ScTi2N3 (P-3m1)
functional: DFT-HSE06
density of states within about 0.2 eV of the Fermi level: 0.237 states/eV per atom

W6InSn (Pm-3), on the lattice of Nb6InSn
functional: v2-sregTM
density of states within about 0.2 eV of the Fermi level: 0.622 states/eV per atom

Ni₂Te₃ (R3̄m), under 4.5 GPa pressure
functional: r2SCAN+rVV10
density of states within about 0.2 eV of the Fermi level: 0.506 states/eV per atom

YGe (F-43m)
functional: DFT-PBEsol
density of states within about 0.2 eV of the Fermi level: 1.736 states/eV per atom
mean Fermi velocity: 1.996 10⁵ m/s
energy relative to the Cmcm structure: 1133 meV/atom

IrNi7 (Fm-3m)
functional: optB88-vdW
density of states within about 0.2 eV of the Fermi level: 1.857 states/eV per atom
spin polarisation near the Fermi level: -46.94 %
largest spin moment on one atom: 0.762 μB

Ge₂Ni₂PdW (P4mm)
functional: optPBE-vdW
density of states within about 0.2 eV of the Fermi level: 0.765 states/eV per atom

Ag₄Ca₅Pd (P4/mmm)
functional: r2SCAN+SOC
density of states within about 0.2 eV of the Fermi level: 0.576 states/eV per atom

PtPdGe2 (Pmn21), +1.5% biaxial strain in the (001) plane
functional: HLE17
density of states within about 0.2 eV of the Fermi level: 0.285 states/eV per atom

CaGe₂NiSn (I4mm)
functional: DFT-r2SCAN
density of states within about 0.2 eV of the Fermi level: 0.332 states/eV per atom

Fe₂IrPt₃Rh₃ (Cm), under biaxial strain of +1.5% in the (010) plane, other dimensions fixed
functional: DFT-PBEsol
remark: not the ground state
density of states within about 0.2 eV of the Fermi level: 1.270 states/eV per atom
spin polarisation near the Fermi level: 4.58 %
largest spin moment on one atom: 2.986 μB
energy relative to the unstrained cell: 10.93 meV/atom
mean in-plane stress, positive in tension: 8.067 GPa

HfNbSe₂Te₂ (C2/m), -0.5% isotropic strain within the (100) plane
functional: DFT-HSE06
density of states within about 0.2 eV of the Fermi level: 0.335 states/eV per atom

Ta₅Ti₃ (P4/mmm)
functional: WC
density of states within about 0.2 eV of the Fermi level: 1.925 states/eV per atom

AlMg₃Sn₄ (Pmmm)
functional: SCAN
density of states within about 0.2 eV of the Fermi level: 0.405 states/eV per atom

Al₂Mg₆Sr (P4/mmm)
functional: DFT-HSE06
remark: doubtful
density of states within about 0.2 eV of the Fermi level: 0.309 states/eV per atom

Cu₂P₂U (P3̄m1), +2.25% isotropic strain within the (101̄0) plane
functional: DFT-r2SCAN
density of states within about 0.2 eV of the Fermi level: 0.350 states/eV per atom
spin polarisation near the Fermi level: 88.08 %
largest spin moment on one atom: 2.092 μB
expt.: unstrained Cu2P2U (P-3m1): ordered moment 2 μB (for U)

Ba₂NiPdSb₂ (P6̄m2)
functional: DFT-r2SCAN
density of states within about 0.2 eV of the Fermi level: 0.656 states/eV per atom
spin polarisation near the Fermi level: -40.45 %
shear modulus (Hill average): 22.93 GPa
Young's modulus (Hill average): 60.39 GPa
elastic constant C11: 95.43 GPa
elastic constant C12: 59.19 GPa

Ti6Al2PN (C2/m)
functional: DFT-PBEsol
density of states within about 0.2 eV of the Fermi level: 0.681 states/eV per atom

Co₂FeSi (Fm3̄m), +3.6% shear deformation between [001] and [110]
functional: DFT-r2SCAN
density of states within about 0.2 eV of the Fermi level: 0.150 states/eV per atom
mean Fermi velocity: 10.17 10⁵ m/s
spin polarisation near the Fermi level: 79.77 %
largest spin moment on one atom: 3.179 μB
expt.: unstrained Co2FeSi (L2_1 full Heusler, Fm-3m): ordered moment 2.6 μB (for Fe, 300 K, XMCD at L2)

CdGe₂Mn₃ (P6/mmm)
functional: DFT-r2SCAN
density of states within about 0.2 eV of the Fermi level: 0.422 states/eV per atom
spin polarisation near the Fermi level: -34.01 %
largest spin moment on one atom: 3.322 μB

Ni3In2Se2 (R-3m), +2% biaxial strain in the (0001) plane
functional: TASK
density of states within about 0.2 eV of the Fermi level: 0.488 states/eV per atom

AlB2-type ZrB2 (P6/mmm)
functional: SOGGA
density of states within about 0.2 eV of the Fermi level: 0.108 states/eV per atom

Hf₂W₇ (P3̄m1), -1% isotropic strain within the (0001) plane
functional: DFT-r2SCAN
density of states within about 0.2 eV of the Fermi level: 0.700 states/eV per atom
energy relative to the unstrained cell: 3.469 meV/atom
mean in-plane stress, positive in tension: -3.325 GPa

CrV2NbN4 (R3m)
functional: DFT-r2SCAN
density of states within about 0.2 eV of the Fermi level: 0.624 states/eV per atom
spin polarisation near the Fermi level: 46.47 %
largest spin moment on one atom: 2.733 μB

C₃Ge₃Si₄ (Cm), under 4 GPa pressure
functional: MN15-L
remark: doubtful: the k-mesh, or the interpolation on it, may be too coarse
density of states within about 0.2 eV of the Fermi level: 0.086 states/eV per atom

Ca6Mg2CN (P4/mmm), at 2 GPa
functional: DFT-PBEsol
density of states within about 0.2 eV of the Fermi level: 0.906 states/eV per atom

BaCdIrZn₆ (P3m1)
functional: BLYP
density of states within about 0.2 eV of the Fermi level: 0.410 states/eV per atom

La2CoCuSi4 (Amm2)
functional: MS-B86bl
density of states within about 0.2 eV of the Fermi level: 0.428 states/eV per atom

W3Mo2N5 (Cm), -0.5% biaxial strain in the (001) plane
functional: DFT-PBEsol
density of states within about 0.2 eV of the Fermi level: 0.512 states/eV per atom
energy relative to the unstrained cell: 1.167 meV/atom
mean in-plane stress, positive in tension: -3.442 GPa

Sn4CdTe5 (I4), on the lattice of Sn4GeTe5
functional: DFT-r2SCAN
density of states within about 0.2 eV of the Fermi level: 0.104 states/eV per atom

Ge₂Hf₃ (P4/mbm), under 2.5 GPa pressure
functional: MS-PBEl
density of states within about 0.2 eV of the Fermi level: 0.689 states/eV per atom

TiAl3-type Pd3In (I4/mmm), +3% uniaxial strain along [100]
functional: WC
density of states within about 0.2 eV of the Fermi level: 0.403 states/eV per atom
mean Fermi velocity: 6.388 10⁵ m/s

IrPt2PdSi4 (Pm), -2.4% uniaxial strain along [001]
functional: r2SCAN+rVV10
density of states within about 0.2 eV of the Fermi level: 0.213 states/eV per atom